Simulation summary

## MnRh2Si (Fm-3m)
TPSS results
density of states within about 0.2 eV of the Fermi energy: 0.460 states/eV per atom
Fermi velocity averaged over the Fermi surface: 4.111 10⁵ m/s
spin polarization near EF: 19.08 %
maximum spin magnetic moment on a single atom: 3.625 Bohr magnetons

## CuCoAgW (F-43m, cubic)
DFT (LDA) results
computed bandgap: 0.00 eV

## CoIr3 (Pm-3m)
DFT-PBEsol results
volume: 13.2 Å^3/atom

## Zr4Fe2Pt2SbAs3 (C2), -4.5% biaxial strain in the (100) plane, other dimensions held
DFT (r2SCAN) results
electron effective mass m*: 0.49 m0

## C18Cl12 (C2/c)
PET-MAD-S 1.6+D3(BJ) (machine-learned potential) results
formation enthalpy: -0.04 eV atom⁻¹

## Mn2B (I4/mcm, tetragonal)
DFT (r2SCAN) results
computed bandgap: 0.00 eV
measured: Mn2B (phase not stated): band gap 0 eV (a metal, no gap)

## HgMnTe2 (R-3m, rhombohedral), parallel (FM) spin order
DFT (r2SCAN) results
net magnetic moment μ: 0.86 μ_B/atom

## Au2CuSbS4 (I-42m)
DFT (r2SCAN) results
density of states within about 0.2 eV of the Fermi energy: 0.265 states/eV per atom

## ordered TiI1.5Br1.5 (Amm2, orthorhombic)
rev-vdW-DF2 results
mass density: 4.683 g/cm³
average nearest-neighbor distance ⟨dNN⟩: 2.646 angstrom
length of lattice vector a: 6.134 angstrom
length of lattice vector b: 11.91 angstrom
unit-cell edge length c: 6.953 angstrom
mean distance d_avg of the 2 nearest atoms from the I site: 2.776 angstrom

## Ta3N5 (Cmcm), +4.5% shear strain between [001] and [010]
hybrid DFT (HSE06) results
computed bandgap: 2.21 eV

## W3VSi8 (Cmmm)
MACE-MPA-0 (machine-learned potential) results
volume: 13.4 Å^3/atom

## epsilon-Fe3Ge
DFT-PBEsol results
volume: 11.6 Å^3/atom
measured: volume 12.21 Å³/atom (diffraction)

## Mn6CrTi5 (Immm, orthorhombic), in the V5CrMn6 lattice
DFT (r2SCAN) results
density of states within about 0.4 eV of the Fermi energy: 0.813 states/eV per atom

## Cs2PdO2 (Immm)
DFT (r2SCAN) results
computed bandgap: 1.00 eV

## PtRbCsC2 (P3m1, trigonal)
DFT (r2SCAN) results
electron effective mass m*: 0.35 m0

## ZrNbW (Imma)
rev-vdW-DF2 results
remark: doubtful: it includes the strain energy of another functional's geometry
formation enthalpy: -0.03 eV atom⁻¹

## FeNiSb2O8 (Cmmm, orthorhombic)
SevenNet-0 (machine-learned potential) results
volume: 11.5 Å^3/atom

## ScNa2H5 (P4/mmm, tetragonal)
DFT (LDA) results
volume: 14.9 Å^3/atom

## ZnHgCd2Te4 (Cm, monoclinic)
WC results
electron effective mass m*: 0.03 m0

## C2H6N10O2 (P-1, triclinic)
r2SCAN+D4 results
volume: 8.8 Å^3/atom
measured: volume 8.73 Å³/atom (153 K, diffraction)

## CuAg5As2S8 (C2), at 0.5 GPa
hybrid DFT (HSE06) results
length of lattice vector a: 8.081 angstrom
length of lattice vector b: 10.73 angstrom
unit-cell edge length c: 8.094 angstrom
mass density: 4.776 g/cm³
average nearest-neighbor distance ⟨dNN⟩: 2.306 angstrom
shortest As nearest-neighbour distance: 2.168 angstrom

## Ga2Au2Pt3 (R-3m, rhombohedral)
hybrid DFT (HSE06) results
B0: 157 GPa

## Li6PO5I (F-43m), +3% biaxial strain in the (001) plane
DFT (r2SCAN) results
remark: doubtful
directional harmonic mean hole mass ⟨1/mh*⟩⁻¹: 3.174 m0

## CoFePI (Pmm2, orthorhombic)
r2SCAN+rVV10 results
formation enthalpy: 0.10 eV atom⁻¹